Computed values

Formula  Symmetry  Theory  Remark  Result  experiment
Co  Fm-3m  PBE  doubtful  elastic tensor component C12 162.3 GPa  C12 160 GPa (298 K)
Ni  Fm-3m  PBEsol  -  elastic tensor component C12 182.4 GPa; elastic tensor component C44 148.5 GPa; largest on-site spin moment 0.653 μB; Voigt-Reuss-Hill Poisson ratio ν_VRH 0.295; longitudinal sound velocity v_l (polycrystalline) 6.276 km/s; transverse elastic wave velocity in the polycrystal 3.382 km/s  C12 150 GPa (fcc, single crystal), C44 124.7 GPa (fcc), ordered moment 0.6 μB (fcc, for Ni, 0 K, neutron diffraction), Poisson's ratio 0.3 (annealed), longitudinal speed of sound 5.63 km/s (293 K, isotropic solid), transverse speed of sound 2.96 km/s (polycrystal, 293 K)
γ-Fe  -  PBE+rVV10L  -  elastic tensor component C12 151.1 GPa; elastic tensor component C44 192.3 GPa; largest on-site spin moment 1.000 μB; Voigt-Reuss-Hill Poisson ratio ν_VRH 0.223; longitudinal sound velocity v_l (polycrystalline) 6.818 km/s; transverse elastic wave velocity in the polycrystal 4.069 km/s  C12 122 GPa (fcc, 1428 K), C44 77 GPa (fcc, 1428 K), ordered moment 0.7 μB (γ, for Fe, neutron diffraction); Fe (Im-3m): longitudinal speed of sound 6 km/s; Fe (bcc, Im-3m): Poisson's ratio 0.293; Fe (cubic): transverse speed of sound 3.23 km/s (0 K)